Computed values

compound	space group	system	experiment	theory	remark	highest zone-center phonon [cm⁻¹]
Cs2CuAsBr6	Fm-3m	-	-	PBE	without LO-TO splitting	151
Rb2TaNbO6	P4/mmm	-	-	r2SCAN	without LO-TO splitting	767
trigonal MgCd2Zn3O6	#156	-	-	PET-OMat-S (machine-learned potential)	without LO-TO splitting	576
Hf2SSe3	P3m1	+2% biaxial strain in the (0001) plane	-	PBE+D3(BJ)	without LO-TO splitting	290
GaAl2P3	Imm2	-	-	PET-OMat-S (machine-learned potential)	without LO-TO splitting	431
trigonal HgZnSe2	#156	-	-	WC	without LO-TO splitting	209
Cu3Au-type ScIr3	-	-	-	r2SCAN	without LO-TO splitting	261
CsCl-type CsI	Pm-3m	-	highest zone-centre phonon = 63.71 cm⁻¹ (measured phonon dispersion)	PBE	without LO-TO splitting	47